Simulation summary

Formula	Symmetry	Functional	Result	experiment
SrMg2Sb2	P-3m1, #164	HSE	computed Eg (direct) 2.20 eV; computed band gap including spin-orbit coupling 1.28 eV	-
wolframite NiWO4	-	HSE	computed Eg (direct) 4.20 eV; crystallographic density Dx 7.94 g/cm3; energy above the convex hull of competing phases -46 meV per atom	NiWO4 (P2/c): smallest direct gap 3.0 eV (nanostructure, UV-Vis-NIR absorbance)
AgBSe2	I-42d, #122	HSE	computed Eg (direct) 2.65 eV; computed band gap including spin-orbit coupling 2.60 eV; crystallographic density Dx 6.02 g/cm3; energy above the convex hull of competing phases 48 meV per atom	-
AgReO4 scheelite	-	HSE	computed Eg (direct) 4.26 eV; computed band gap including spin-orbit coupling 4.14 eV; crystallographic density Dx 6.64 g/cm3; energy above the convex hull of competing phases -146 meV per atom	density 7.05 g/cm³ (298 K)
ilmenite-type MgSnO3	R-3	HSE	computed Eg (direct) 4.73 eV; computed band gap including spin-orbit coupling 4.51 eV	MgSnO3 (phase not stated): optical gap 3.38 eV (film, direct allowed, spray-deposited from 1:1 Mg:Sn solution, annealed at 500 C, Tauc plot)
Cs2Ag2SnTe4	C222, #21	r2SCAN+rVV10	computed Eg (direct) 0.60 eV	-
In4AsP3	I-42m, #121	HSE	computed Eg (direct) 1.10 eV; computed band gap including spin-orbit coupling 1.04 eV; crystallographic density Dx 4.94 g/cm3; energy above the convex hull of competing phases 4 meV per atom	-
LiBa4CuO4(CO3)2	I-42m	HSE	computed Eg (direct) 3.43 eV; computed band gap including spin-orbit coupling 2.69 eV	-
MgZrO3	R-3, #148	HSE	computed Eg (direct) 6.34 eV; computed band gap including spin-orbit coupling 6.31 eV; crystallographic density Dx 4.70 g/cm3; energy above the convex hull of competing phases 65 meV per atom	-
Rb2GeS3	C2/m, #12	HSE	computed Eg (direct) 3.49 eV; computed band gap including spin-orbit coupling 3.41 eV	-
Tl2Ca3Cl8	C2/m, #12	HSE	computed Eg (direct) 5.70 eV; computed band gap including spin-orbit coupling 5.29 eV	-
Ba3SiS5	Pnma	HSE	computed Eg (direct) 3.82 eV; computed band gap including spin-orbit coupling 3.80 eV	-
CdZnGe2P4	I-4, #82	HSE	computed Eg (direct) 1.96 eV; computed band gap including spin-orbit coupling 1.85 eV	-
Zn4TeSe3	Pmm2, #25	HSE	computed Eg (direct) 2.03 eV	-
Ce2Y2O7	Fd-3m	HSE	computed Eg (direct) 3.50 eV	-
Ag3Ge5P6	I-43m, #217	HSE	computed Eg (direct) 0.94 eV; crystallographic density Dx 5.21 g/cm3; energy above the convex hull of competing phases -15 meV per atom	band gap 0.76 eV (single crystal, p-type)